First-principles data

| Formula | Space group | Functional | Result | experiment |
|---|---|---|---|---|
| CoPt | Pmma, #51 | MACE-MPA-0 (machine-learned potential) | ΔE_f -0.08 eV per atom | CoPt (P4/mmm): formation enthalpy = -25 kJ/mol (thermochemical compilation) |
| VGeO4 | I-4 | HSE06 | lattice parameter along the a axis 5.212 Å; c 8.128 Å; crystal density 2.821 g/cm³; mean nearest-neighbour (NN) spacing 1.748 Å; shortest Ge–X distance (X in the first shell) 1.744 Å; distance from germanium to the furthest atom in its first coordination sphere 1.744 Å | - |
| Ca₂AuP | Fm-3m, #225 | r2SCAN+D3(BJ) | CBM effective mass 0.16 m₀ | - |
| SrGdZn₂Ga₂ | P-3m1, #164 | PET-OMat-S (machine-learned potential) | C44 23.60 GPa; Poisson's ratio from the Hill-averaged bulk and shear moduli 0.224; isotropic aggregate V_P 3.803 km/s; v_t (polycrystal) 2.267 km/s; θ_D from elastic constants 262.2 K | - |
| ScPdP | F-43m, #216 | PET-OMat-S (machine-learned potential) | ΔE_f -1.02 eV per atom | - |
| BeZnS₂ | Pmc2₁, #26 | DD-r2SCANH | calculated VBM–CBM gap 4.90 eV | - |
| Li2SrCaBi2 | P-3m1 | LDA | calculated direct band gap 0.607 eV | - |
| Ca₄SOF₄ | C2/m, #12 | SevenNet-0 (machine-learned potential) | bulk elastic modulus 72 GPa | - |